Calculated properties

r2SCAN+D3(BJ) predicts that TiHf$_{3}$S$_{4}$Se$_{4}$ [P-3m1, trigonal] (+1.5% biaxial strain in the (0001) plane) has a lattice parameter along the a axis of 3.689 Å, a c-axis length of 23.82 Å, a D$_{calc}$ of 6.078 g cm⁻³, a ⟨d$_{NN}$⟩ of 2.583 Å, a distance from selenium to the closest atom in its first coordination shell of 2.581 Å and a maximum first-shell bond length around selenium of 2.650 Å.
DFT (r2SCAN) gives TiAl3-type Pd$_{3}$Ta (at 20 GPa) a lattice parameter along the a axis of 3.809 Å, a c-axis length of 7.822 Å, a D$_{calc}$ of 14.64 g cm⁻³, a ⟨d$_{NN}$⟩ of 2.693 Å, a distance from tantalum to the closest atom in its first coordination shell of 2.693 Å and a maximum first-shell bond length around tantalum of 2.730 Å. In experiments on Pd3Ta (D022, I4/mmm) at ambient pressure, a = 3.88, c = 7.978 Å.
DFT (r2SCAN) gives SnGe$_{11}$ [C222, orthorhombic] (-1% biaxial strain in the (010) plane) a lattice parameter along the a axis of 5.696 Å, a lattice constant b of 17.37 Å, a c-axis length of 5.695 Å, a D$_{calc}$ of 5.410 g cm⁻³, a ⟨d$_{NN}$⟩ of 2.466 Å and a distance from germanium to the closest atom in its first coordination shell of 2.451 Å.
DFT (r2SCAN) gives Al$_{4}$Ag$_{5}$ [P-1, triclinic] (+0.75% uniaxial strain along [001]) a lattice parameter along the a axis of 5.005 Å, a lattice constant b of 5.010 Å, a c-axis length of 7.004 Å, a D$_{calc}$ of 7.261 g cm⁻³, a ⟨d$_{NN}$⟩ of 2.744 Å and a distance from silver to the closest atom in its first coordination shell of 2.728 Å.
hybrid DFT (HSE06) predicts that AlLaP$_{2}$O$_{6}$ [R-3m, rhombohedral] has a lattice parameter along the a axis of 5.081 Å, a c-axis length of 15.42 Å, a D$_{calc}$ of 4.679 g cm⁻³, a ⟨d$_{NN}$⟩ of 1.748 Å, a distance from aluminum to the closest atom in its first coordination shell of 1.907 Å and a maximum first-shell bond length around aluminum of 1.907 Å.
DFT (PBEsol) gives CdPb$_{4}$S$_{2}$Se$_{3}$ [R3m, rhombohedral] (at 8 GPa) a lattice parameter along the a axis of 4.052 Å, a c-axis length of 49.33 Å, a D$_{calc}$ of 8.821 g cm⁻³, a ⟨d$_{NN}$⟩ of 2.827 Å, a distance from lead to the closest atom in its first coordination shell of 2.838 Å and a maximum first-shell bond length around lead of 2.934 Å.
DFT (PBEsol) gives Ga$_{3}$Cr$_{7}$ [C2/m, monoclinic] (+3% uniaxial strain along [010]) (remark: doubtful) a lattice parameter along the a axis of 12.73 Å, a lattice constant b of 4.129 Å, a c-axis length of 5.031 Å, a D$_{calc}$ of 7.524 g cm⁻³, a ⟨d$_{NN}$⟩ of 2.441 Å and a distance from chromium to the closest atom in its first coordination shell of 2.370 Å.
hybrid DFT (HSE06) predicts that Ba$_{9}$Ge$_{4}$O [I4/m, tetragonal] has a lattice parameter along the a axis of 13.51 Å, a c-axis length of 5.582 Å, a D$_{calc}$ of 5.026 g cm⁻³, a ⟨d$_{NN}$⟩ of 3.069 Å, a distance from oxygen to the closest atom in its first coordination shell of 2.716 Å and a maximum first-shell bond length around oxygen of 2.791 Å.
DFT (r2SCAN) gives Fe$_{2}$Ta$_{2}$LaSr$_{3}$O$_{12}$ [P1, triclinic] (no spin) a lattice parameter along the a axis of 5.520 Å, a lattice constant b of 5.538 Å, a c-axis length of 7.797 Å, a D$_{calc}$ of 7.436 g cm⁻³ and a ⟨d$_{NN}$⟩ of 2.071 Å.
DFT (PBEsol) gives ordered Si$_{0.5}$Ge$_{0.5}$ [P-6m2, hexagonal] a lattice parameter along the a axis of 3.902 Å, a c-axis length of 6.443 Å, a D$_{calc}$ of 3.937 g cm⁻³ and a ⟨d$_{NN}$⟩ of 2.378 Å.
hybrid DFT (HSE06) gives rhombohedral ordered Ba$_{0.5}$Sr$_{0.5}$LaNO [R3m, No. 160] (R3m ordered phase, 40% dissimilar pairs) a lattice parameter along the a axis of 3.749 Å, a c-axis length of 37.19 Å, a D$_{calc}$ of 6.192 g cm⁻³ and a ⟨d$_{NN}$⟩ of 2.571 Å.
hybrid DFT (HSE06) gives Ba2SrWO6 [C2/m] a lattice parameter along the a axis of 10.43 Å, a lattice constant b of 6.035 Å, a c-axis length of 6.130 Å, a D$_{calc}$ of 6.738 g cm⁻³, a ⟨d$_{NN}$⟩ of 2.127 Å and a lattice angle β of the conventional cell of 124.9 °.
DFT (PBEsol) gives LaBi2 [Cmmm] a lattice parameter along the a axis of 4.703 Å, a lattice constant b of 16.85 Å, a c-axis length of 4.678 Å, a D$_{calc}$ of 9.979 g cm⁻³ and a ⟨d$_{NN}$⟩ of 3.327 Å.
r2SCAN+D3(BJ) predicts that C$_{18}$H$_{10}$F$_{2}$N$_{2}$O$_{4}$ [P-1, triclinic] (at 2 GPa) has a lattice parameter along the a axis of 3.809 Å, a lattice constant b of 8.102 Å, a c-axis length of 10.90 Å, a D$_{calc}$ of 1.827 g cm⁻³, a ⟨d$_{NN}$⟩ of 1.172 Å and a volume strain ε$_{V}$ of -8.926 %.
DFT (PBEsol) gives silicon carbide (SiC) [P3m1, trigonal] (+2% biaxial strain in the (11-20) plane) a lattice parameter along the a axis of 3.121 Å, a c-axis length of 12.85 Å, a D$_{calc}$ of 3.114 g cm⁻³, a ⟨d$_{NN}$⟩ of 1.897 Å, a distance from silicon to the closest atom in its first coordination shell of 1.896 Å and a maximum first-shell bond length around silicon of 1.926 Å. In the lab, unstrained SiC (phase not stated) shows a density of 3.16 g/cm³.
DFT (r2SCAN) predicts that VBiCl$_{6}$ [R-3, rhombohedral] (+2% uniaxial strain along [0001]) has a lattice parameter along the a axis of 6.287 Å, a c-axis length of 17.67 Å, a D$_{calc}$ of 3.892 g cm⁻³, a ⟨d$_{NN}$⟩ of 2.436 Å, a distance from bismuth to the closest atom in its first coordination shell of 2.742 Å and a maximum first-shell bond length around bismuth of 2.742 Å.
DFT (r2SCAN) gives Ru3ZnSn2 [P4/mmm] (at 9 GPa) a lattice parameter along the a axis of 3.118 Å, a c-axis length of 9.154 Å, a D$_{calc}$ of 11.31 g cm⁻³, a ⟨d$_{NN}$⟩ of 2.663 Å and an average distance from the Sn site to its 8 nearest neighbors of 2.708 Å.
hybrid DFT (HSE06) predicts that Cu$_{2}$GeSSe$_{2}$ [Cmc2$_{1}$, orthorhombic] has a lattice parameter along the a axis of 11.68 Å, a lattice constant b of 6.716 Å, a c-axis length of 6.351 Å, a D$_{calc}$ of 5.198 g cm⁻³, a ⟨d$_{NN}$⟩ of 2.313 Å and a distance from copper to the closest atom in its first coordination shell of 2.307 Å.
DFT (r2SCAN) gives GaMo$_{2}$C [R3m, rhombohedral] a lattice parameter along the a axis of 3.027 Å, a c-axis length of 19.92 Å, a D$_{calc}$ of 8.620 g cm⁻³ and a ⟨d$_{NN}$⟩ of 2.271 Å. As measured, GaMo2C (P63/mmc) has a density of 8.79 g/cm³ (theoretical density from lattice parameters).
DFT (r2SCAN) gives ordered La$_{3}$In$_{0.5}$Ga$_{0.5}$ [P-6m2, hexagonal] (at 3 GPa) a lattice parameter along the a axis of 7.096 Å, a c-axis length of 5.394 Å, a D$_{calc}$ of 7.187 g cm⁻³, a ⟨d$_{NN}$⟩ of 3.255 Å, a distance from gallium to the closest atom in its first coordination shell of 3.272 Å and a maximum first-shell bond length around gallium of 3.551 Å.
HSE06+D3 predicts that Ge$_{2}$H$_{4}$O$_{2}$SSe [Pc, monoclinic] (at 2 GPa) has a lattice parameter along the a axis of 5.545 Å, a lattice constant b of 6.051 Å, a c-axis length of 8.466 Å, a D$_{calc}$ of 3.605 g cm⁻³, a ⟨d$_{NN}$⟩ of 1.602 Å and a distance from hydrogen to the closest atom in its first coordination shell of 1.505 Å.
DFT (r2SCAN) gives PbPd$_{7}$P$_{2}$ [I4/mmm, tetragonal] (+2.4% biaxial strain in the (001) plane) a lattice parameter along the a axis of 4.096 Å, a c-axis length of 19.49 Å, a D$_{calc}$ of 10.30 g cm⁻³, a ⟨d$_{NN}$⟩ of 2.534 Å, a distance from lead to the closest atom in its first coordination shell of 2.896 Å and a maximum first-shell bond length around lead of 2.943 Å.
HSE06+D3 predicts that C4H12Si [Pnma] (at 6 GPa) has a lattice parameter along the a axis of 11.71 Å, a lattice constant b of 7.025 Å, a c-axis length of 5.657 Å, a D$_{calc}$ of 1.260 g cm⁻³, a ⟨d$_{NN}$⟩ of 1.130 Å and a distance from carbon to the closest atom in its first coordination shell of 1.083 Å. Experimentally, C4H12Si (Pnma) has a = 13.131, b = 8.198, c = 6.329 Å (single crystal, 100 K, single-crystal X-ray diffraction, on the paper's own axes).
DFT (r2SCAN) predicts that AlRuCrHf [F-43m, cubic] (+1.6% biaxial strain in the (111) plane) has a lattice parameter along the a axis of 6.329 Å, a D$_{calc}$ of 9.397 g cm⁻³, a ⟨d$_{NN}$⟩ of 2.691 Å, a distance from ruthenium to the closest atom in its first coordination shell of 2.682 Å, a maximum first-shell bond length around ruthenium of 2.760 Å and an out-of-plane strain ε$_{⊥}$ for the (111) orientation of -0.783 %.